We ran r2SCAN meta-GGA on Sr2ZrNbO6 [I4/m, #87] and found that its average volume per atom is 13.5 A^3/atom. When Na5InF8 [C2/m] is calculated with HSE06 hybrid DFT, the average volume per atom is 15.1 A^3/atom. When Ca2LaAuTe4 [P2/m, #10] is calculated with PET-OMat-S (machine-learned potential), the average volume per atom is 32.5 A^3/atom. When Fe6AlSi [R-3m, #166] is calculated with DFT (PBEsol), the average volume per atom is 10.9 A^3/atom. We ran PET-MAD-S 1.6+D3(BJ) (machine-learned potential) on sulfuric anhydride [P6_322, #182] and found that its average volume per atom is 7.3 A^3/atom. When SO3 (Pna21) is measured, the volume is 14.34 Å³/atom (diffraction). When BaSrHfS4 [Cmcm] is calculated with rev-vdW-DF2, the average volume per atom is 26.7 A^3/atom. We ran HSE06 hybrid DFT on rubidium germanium chloride [Pmn2_1, #31] and found that its average volume per atom is 31.3 A^3/atom. As measured, RbGeCl3 (P21/m) has a volume of 30.86 Å³/atom (diffraction). When Al6MoO12 [R-3, #148] is calculated with HSE06 hybrid DFT, the average volume per atom is 9.0 A^3/atom.